{"formula": "Pd5Ag2Sn", "sg": "I4/mmm", "xc": "r²SCAN", "net moment [μB per atom]": 0.00}
{"formula": "Mg4Nb2O9", "sg": "P-3c1", "experimental value": "volume = 10.79 Å³/atom (diffraction)", "xc": "r2SCAN+rVV10", "volume [Å³ per atom]": 10.6}
{"formula": "HgBeS2", "sg": "I-42d", "xc": "r²SCAN", "volume [Å³ per atom]": 19.2}
{"formula": "GdO(NO3)", "sg": "Aem2", "xc": "HSE06", "birefringence at 193 nm on HSE06's bands": 0.477, "refractive index at 193 nm on HSE06's bands": 2.34}